Calculated properties

revPBE+D3 run on Heusler Ru2TiSn in Fm-3m finished: unit-cell parameter a = 6.198 Å
vdW-DF3-opt2 run on NaOsO3 in Pnma finished: unit-cell parameter a = 5.385 Å, lattice constant b = 7.563 Å, lattice constant c = 5.316 Å; vs measured: a = 5.383, b = 7.576, c = 5.324 Å (powder, X-ray diffraction at ambient conditions, on the paper's own axes)
r2SCAN0 run on OsSe2 in Pa-3, no. 205 finished: unit-cell parameter a = 5.928 Å; vs measured: a = 5.945 Å (pyrite type)
SCAN run on SrBi2Nb2O9 in Cmc2_1, no. 36 finished: unit-cell parameter a = 24.898 Å, lattice constant b = 5.551 Å, lattice constant c = 5.568 Å; vs measured: a = 25, b = 5.506, c = 5.506 Å (diffraction, on the paper's own axes)
r2SCAN0 run on 211 MAX phase V2AlC finished: unit-cell parameter a = 2.859 Å, lattice constant c = 13.004 Å; vs measured: a = 2.91, c = 13.19 Å (MAX phase)
vdW-DF3-opt2 run on Pb in Fm-3m, no. 225 finished: unit-cell parameter a = 4.986 Å; vs measured: a = 4.94 Å (fcc, 293 K)
r2SCAN+D3 run on Bi4O3(BO3)2 in P21/c finished: unit-cell parameter a = 11.099 Å, lattice constant b = 6.585 Å, lattice constant c = 11.044 Å, beta = 90.96 deg
PBE run on Li3NiCoMnO6 in C2, no. 5 finished: unit-cell parameter a = 4.986 Å, lattice constant b = 8.659 Å, lattice constant c = 5.046 Å, beta = 109.33 deg